DFT results

compound, symmetry, theory, remark, result, observed
cubic antiperovskite Mn3InN, -, r2SCAN, -, largest site-resolved magnetic moment 3.29 μ_B; magnetisation μ_0M 0.59 T; absolute spin polarisation at the Fermi level 12 %; energy gain of the FM state over the most stable alternative spin configuration -99 meV per magnetic atom, "saturation moment per atom = 0.618 μB (perovskite, ferromagnetic, per Mn atom)"
CoSn, P63/mmc, r2SCAN, the magnetic order is undecided, largest site-resolved magnetic moment 1.35 μ_B; magnetisation μ_0M 0.00 T; absolute spin polarisation at the Fermi level 0.00 %; energy gain of the FM state over the most stable alternative spin configuration -3.3 meV per magnetic atom, -
Mn2Pd3, Cmmm, r2SCAN, -, largest site-resolved magnetic moment 4.14 μ_B; magnetisation μ_0M 0.00 T; absolute spin polarisation at the Fermi level 0.00 %; energy gain of the FM state over the most stable alternative spin configuration -140 meV per magnetic atom, "Mn2Pd3 (phase not stated): ordered moment = 4.1 μB (for Mn, neutron diffraction)"
Ni3O2(BO3), Pbam, r2SCAN, the magnetic order is undecided, largest site-resolved magnetic moment 1.69 μ_B; magnetisation μ_0M 0.43 T; absolute spin polarisation at the Fermi level 100 %; energy gain of the FM state over the most stable alternative spin configuration -14 meV per magnetic atom, -
CaMnF5, C2/c, r2SCAN+U, -, largest site-resolved magnetic moment 3.25 μ_B; magnetisation μ_0M 0.00 T; energy gain of the FM state over the most stable alternative spin configuration -20 meV per magnetic atom, -
Pb15CoS48, Cm, r2SCAN+rVV10, -, largest site-resolved magnetic moment 2.35 μ_B; magnetisation μ_0M 0.00 T; energy gain of the FM state over the most stable alternative spin configuration -1 meV per magnetic atom, -
MnV2O4, Fd-3m, r2SCAN, the magnetic order is undecided, largest site-resolved magnetic moment 3.89 μ_B; magnetisation μ_0M 0.46 T, "ordered moment = 4.2 μB (for Mn, roughly, at 5 K, by neutron diffraction, on a powder), saturation moment per atom = 0.3 μB (spinel)"
Sr8Ca15ScSb16, Cm, HSEsol, -, largest site-resolved magnetic moment 0.56 μ_B; magnetisation μ_0M 0.01 T, -
linnaeite (tricobalt tetrasulfide), -, r2SCAN, -, largest site-resolved magnetic moment 2.00 μ_B; magnetisation μ_0M 0.00 T; energy gain of the FM state over the most stable alternative spin configuration -127.8 meV per magnetic atom, -
Mg2Mn3O8, C2/m, r2SCAN, -, largest site-resolved magnetic moment 2.52 μ_B; magnetisation μ_0M 0.00 T; energy gain of the FM state over the most stable alternative spin configuration -11 meV per magnetic atom, -
MoSi15C16, I-43m, r2SCAN, -, largest site-resolved magnetic moment 0.98 μ_B; magnetisation μ_0M 0.00 T; energy gain of the FM state over the most stable alternative spin configuration -2 meV per magnetic atom, -
CsCl-type ThBi, -, r2SCAN+rVV10, -, largest site-resolved magnetic moment 0.38 μ_B; magnetisation μ_0M 0.14 T; absolute spin polarisation at the Fermi level 8 %; energy gain of the FM state over the most stable alternative spin configuration 27 meV per magnetic atom, -
Sc2NbNi9, P4/mmm, r2SCAN, the magnetic order is undecided, largest site-resolved magnetic moment 0.12 μ_B; magnetisation μ_0M 0.02 T; absolute spin polarisation at the Fermi level 47 %, -
La3ZnSi3, Imm2, r2SCAN, -, largest site-resolved magnetic moment 0.20 μ_B; magnetisation μ_0M 0.00 T; absolute spin polarisation at the Fermi level 0.00 %; energy gain of the FM state over the most stable alternative spin configuration -5 meV per magnetic atom, -
Nd2Ru2O7, Fd-3m, r2SCAN, 4f moments left out; the magnetic order is undecided, largest site-resolved magnetic moment 1.18 μ_B; magnetisation μ_0M 0.00 T, "ordered moment = 1.54 μB (cubic pyrochlore, for Nd, 0.4 K, powder neutron diffraction)"
CuAlCr4S8, F-43m, r2SCAN, -, largest site-resolved magnetic moment 2.74 μ_B; magnetisation μ_0M 0.00 T; energy gain of the FM state over the most stable alternative spin configuration -3 meV per magnetic atom, "ordered moment = 2.2 μB (for Cr, 2 K, powder neutron diffraction)"
L12 Mn3Ge, Pm-3m, r2SCAN, the magnetic order is undecided, largest site-resolved magnetic moment 3.52 μ_B; magnetisation μ_0M 0.00 T; absolute spin polarisation at the Fermi level 0.00 %; energy gain of the FM state over the most stable alternative spin configuration -117 meV per magnetic atom, "ordered moment = 0.87 μB (powder, for Mn, saturation magnetisation per Mn); Mn3Ge (D0_22, I4/mmm): saturation magnetisation = 0.09 T (298 K)"
Sr8Y3Cu8InNb4O32, P1, r2SCAN, -, largest site-resolved magnetic moment 0.52 μ_B; magnetisation μ_0M 0.00 T, -
Pt3Ag2, R-3m, r2SCAN, the magnetic order is undecided, largest site-resolved magnetic moment 0.24 μ_B; magnetisation μ_0M 0.00 T; absolute spin polarisation at the Fermi level 0.00 %; energy gain of the FM state over the most stable alternative spin configuration -2 meV per magnetic atom, -
UHfNb2C4, R3m, r2SCAN, the magnetic order is undecided, largest site-resolved magnetic moment 1.16 μ_B; magnetisation μ_0M 0.17 T; absolute spin polarisation at the Fermi level 28 %; energy gain of the FM state over the most stable alternative spin configuration 3 meV per magnetic atom, -
Pb8CrTi7O24, Pm-3m, HSE06, -, largest site-resolved magnetic moment 1.71 μ_B; magnetisation μ_0M 0.00 T, -
Na7Ti16O32, Pm, r2SCAN, the magnetic order is undecided, largest site-resolved magnetic moment 0.35 μ_B; magnetisation μ_0M 0.14 T; absolute spin polarisation at the Fermi level 100 %; energy gain of the FM state over the most stable alternative spin configuration 1 meV per magnetic atom, -
FePd6Au, Fm-3m, r2SCAN, -, largest site-resolved magnetic moment 3.62 μ_B; magnetisation μ_0M 0.52 T; absolute spin polarisation at the Fermi level 63 %; energy gain of the FM state over the most stable alternative spin configuration 61 meV per magnetic atom, -
Lu7Nb8CrC16, P-1, PBEsol, -, largest site-resolved magnetic moment 1.69 μ_B; magnetisation μ_0M 0.00 T; absolute spin polarisation at the Fermi level 0.00 %; energy gain of the FM state over the most stable alternative spin configuration -10 meV per magnetic atom, -